Simulation summary

4H-SiC (P6$_3$mc), biaxially strained by -2.4% in the (0001) plane by DFT (PBEsol) => volume 10 Å³/atom; vs expt.: unstrained SiC (R3m): volume 10.35 Å³/atom (diffraction)
Cd5SSeTe3 (R3m) by Stillinger-Weber (force field) => volume 31 Å³/atom
cubic MnRh$_2$Ga (Fm$\bar{3}$m) by DFT (PBEsol) => net magnetic moment 1.0 μB/atom
In3Al2P2Sb3 (R3m) by DFT (PBEsol) => volume 28 Å³/atom